compound, space group, case, method, remark, volume [Å³ per atom], observed
TiTa2Si2, P4/mbm, -, r2SCAN-L, -, 15.4, -
greenockite (cadmium sulphide), -, -, DFT (r2SCAN), -, 25.5, volume = 25.12 Å³/atom (diffraction)
CuZnO2 (copper zinc oxide), No. 156, [1-100] axis strained uniaxially by +1%, vdW-DF-cx, -, 11.7, -
Na4Al4As3P, No. 1, -, PET-OMAD-S (machine-learned potential), -, 22.7, -
Si2Ge3C, No. 156, -, r2SCAN+SOC, -, 18.1, -
Y2TiMoCSi2, Cm, Cm order with 100% unlike pairs, MACE-MPA-0 (machine-learned potential), -, 17.5, -
Ta3MoC4 (tantalum molybdenum carbide), No. 139, -, DFT-PBEsol, -, 10.8, -
W2V2Se3Te5, No. 156, -, rev-vdW-DF2, -, 23.4, -
Ag2HgSiS2Se2, Fmm2, -, SevenNet-0+D3(BJ) (machine-learned potential), -, 23.9, -
B20 CoSi, P213, -, GFN1-xTB (tight binding), -, 11.5, -
gallium antimonide, No. 205, biaxially strained by +0.8% in the (111) plane, DFT (r2SCAN), -, 26.8, -
CdInGaGeN4, I-4, -1% uniaxial strain along [100], MS0, -, 13.2, -
In2Ga3Al3As8 (indium gallium aluminum arsenide), No. 156, -, DFT (r2SCAN), -, 24.2, -
Sc5SiSe4S, No. 12, -, PET-OMAD-S (machine-learned potential), -, 20.9, -
Ge7SiC8, No. 160, -, rev-vdW-DF2, -, 12.5, -
cadmium oxide, No. 160, -, DFT-PBEsol, -, 16.3, CdO (Fm-3m): volume = 12.94 Å³/atom (diffraction)
AsPTe3, No. 12, -, BEEF-vdW, -, 28.8, -
Sr3Ge2O7, No. 139, -, rigid-ion Morse (force field), -, 12.4, -
Au-Cu-Sn compound Au2CuSn, No. 225, -, PET-OMat-S (machine-learned potential), -, 18.3, -
RbBeP (rubidium beryllium phosphide), No. 194, -, revTPSS, -, 22.4, -
indium tantalate, No. 5, -, hybrid DFT (HSE06), -, 12.1, InTaO4 (P2/c): volume = 11.98 Å³/atom (diffraction)
Gd-Ni-In-Ga compound Gd4NiIn6Ga6, No. 229, -, PBE+U, -, 21.9, -
A15 triniobium aluminide, -, -, HISS, -, 17.2, -
Pb4Zn2S3Te3, No. 156, at 3 GPa, SOGGA, -, 30.5, -
Sc-Nb-Mn compound ScNbMn4, No. 123, -, PET-OMat-S (machine-learned potential), -, 13.7, -
Rh4PtSi2, R-3m, -, hybrid DFT (HSE06), -, 14.1, -
C10H8I2N2Pt, No. 15, at 1 GPa, PET-OMat-S+D3(BJ) (machine-learned potential), doubtful: it relaxed to a cell whose proportions differ from the given one's by over 8%, 11.6, "C10H8I2N2Pt (C2/c) at ambient pressure: volume = 13.24 Å³/atom (295 K, diffraction)"
C3H6N10O3, P1, at 6 GPa, rVV10, -, 7.9, "C3H6N10O3 (P1) at ambient pressure: volume = 9.53 Å³/atom (296 K, diffraction)"
Cs2TlRhCl6 (cesium thallium rhodium chloride), No. 225, -, PET-OMAD-S+D3(BJ) (machine-learned potential), -, 27.8, -
Hf-Fe-Co-Zn compound Hf8FeCoZn2, No. 139, -, hybrid DFT (HSE06), doubtful, 19.1, -
PbHg2SnS4 (lead mercury tin sulfide), No. 47, -, DFT (r2SCAN), -, 23.1, -
Y8Te3Se, No. 38, -, DFT-PBEsol, -, 25.5, -